DFT results

Cu₂MgSiS₄ (space group #31) by HSE06 => calculated lowest direct bandgap 3.07 eV [experiment: optical gap = 3.2 eV (at an unstated temperature, by diffuse reflectance)]
BaPtIn₃ (space group #107) by linear response in r2SCAN => λep (r2SCAN) 0.46
CsPbBr₃ (space group #63) by HSE06 => calculated Eg 3.5 eV
ordered Mg₀.₇₅Zn₀.₂₅ (space group #194) by r²SCAN => spin polarization P of the electric current (P < 0 for minority spin) 0.0 %
Au₂TiAl (space group #225) by PBEsol => magnetic moment per atom 0.0 μB per atom
half-Heusler ZrRhSb(110) by r2SCAN+rVV10 => IP 4.2 eV
Ca₂YNbO₆ (space group #14) by r²SCAN => ω_max(Γ) without LO-TO splitting 768 1/cm, frequency of the most intense Raman mode in the 120–400 cm⁻¹ range 262 1/cm, Raman efficiency of the most intense line between 120 and 400 cm⁻¹ 38.8 10⁻⁹ per cm and steradian, combined scattering efficiency of all Raman peaks from 120 to 400 cm⁻¹ (longitudinal optical phonons omitted) 160.0 10⁻⁹ per cm and steradian, area of the most intense Raman band in the 120–400 cm⁻¹ range as a percentage of the full-spectrum area 9 %
Na₂SnF₆ (space group #136) by HSE06 => calculated lowest direct bandgap 7.71 eV
CaBeGe (space group P-6m2) by PBEsol => intrinsic coherence length ξ0 1265 nm, λ × mean-squared phonon energy 443 meV², relative spread of the superconducting gap Δk across the Fermi surface 97 %, London penetration depth λL in the clean limit 64 nm, ωln 21.6 meV
loellingite FeAs₂ by r²SCAN => E_form -0.1 eV atom⁻¹ [experiment: formation enthalpy = -44 kJ/mol, or -0.152 eV/atom (orthorhombic)]
Na₂TiF₆ (space group #150) by r2SCAN+rVV10 => mean atomic volume 13 Å3/atom [experiment: Na2TiF6 (P-3m1): volume = 13.93 Å³/atom (diffraction)]
KTlO₂ (space group #166) by HSE06 => mean atomic volume 16 Å3/atom
K3AlF6 (space group Fm-3m) by r²SCAN => crystallographic density Dx 2.75 g/cc, decomposition energy ΔEd (compound minus competing phases) 18 meV/atom, cohesive energy 4.56 eV atom⁻¹
double perovskite Ba₂YBiO₆ by r²SCAN => high-frequency dielectric constant ε∞ 4.31, min ω_opt(Γ) -103 1/cm, highest optical phonon frequency for q → 0 including the nonanalytic term 719 1/cm
Cs₂AgLuCl₆ (space group #225) by r2SCAN+rVV10 => crystallographic density Dx 4.33 g/cc, decomposition energy ΔEd (compound minus competing phases) -18 meV/atom, cohesive energy 3.93 eV atom⁻¹
TaH2 (space group Fm-3m) by r²SCAN => mean atomic volume 8 Å3/atom